DFT results

crystal, space group, system, theory, remark, result, experiment
MoGa31Sb8As24, Cm, -, r2SCAN+rVV10, -, maximum local magnetic moment 1.73 μB; μ_0M 0.00 T; abs(P(E_F)) 0.00 %; energy advantage of parallel spin alignment over the best alternative arrangement -4 meV per magnetic atom, -
antiperovskite Ni3MgC, -, -, PBEsol, -, formation energy -0.2 eV/atom, -
Cu2SnSe2S, Cc, (13-1) surface, r2SCAN+rVV10, -, γ_surf 0.5 J/m2, -
Hf3ZrBN3, Pm-3m, face: (1 0 0), r²SCAN, -, E_surf of the energetically most favourable (100) termination 1.65 J/m2; work function Φ of the (100) surface (lowest-energy termination) 2.18 eV, -
cubic Cu63Cr, Fm-3m, -, r²SCAN, -, atomic volume 12 Å^3/atom, -
hexagonal zinc monoselenide, P63mc, -, r2SCAN+rVV10, -, shear modulus μ 30 GPa; Young modulus 78 GPa, "ZnSe (F-43m): shear modulus = 29.1 GPa, Young's modulus = 67 GPa (polycrystal, standard CVD)"
monoclinic BiKO2, C2/c, -, r²SCAN, -, self-trapping energy for holes 0.167 eV; self-trapped hole (STH) level above E_v 0.69 eV, -
rhombohedral Bi2Ca3Te6, R-3m, compare: mixture, PBEsol, -, GGA-PBEsol atomic volume 32.47 Å^3/atom; PBEsol formation energy -0.990 eV/atom, -
sulvanite copper niobium sulfide, P-43m, -, r²SCAN, -, atomic volume 21 Å^3/atom, "volume = 20.80 Å³/atom (294 K, diffraction)"
TmNiIn4, Cmcm, -, r²SCAN, 4f levels left out, calculated E_gap 0.0 eV, -
hexagonal Rh3LaGe2 (21-31) surface, P6/mmm, -, r2SCAN+rVV10, -, electron work function 4.2 eV, -
monoclinic Gd2ICl5, Pm, -, "an estimate of Ce³⁺'s light (PBEsol ΔSCF and a learned potential's force constants, scaled to measurement)", -, estimated photon energy of 5d → 4f emission from trivalent cerium 3.11 eV, -
Ni2GaGe3, C2221, interstitial H, r²SCAN, -, H–host binding energy for a single guest atom -0.95 eV; lattice volume expansion due to a single hydrogen interstitial 7.1 Å3; change in total magnetic moment of the cell on adding one H atom 0.00 μB, -
monoclinic C3O2S2F4, P21/c, -, r2SCAN+rVV10, -, atomic volume 15 Å^3/atom, -
triclinic Ta7CuLi8O24, P1, -, r²SCAN, the magnetic order is undecided, net spin moment 0.1 μB per atom, -
Y5Si2As2, Cmce, (001) surface, r²SCAN, -, electron work function 2.6 eV, -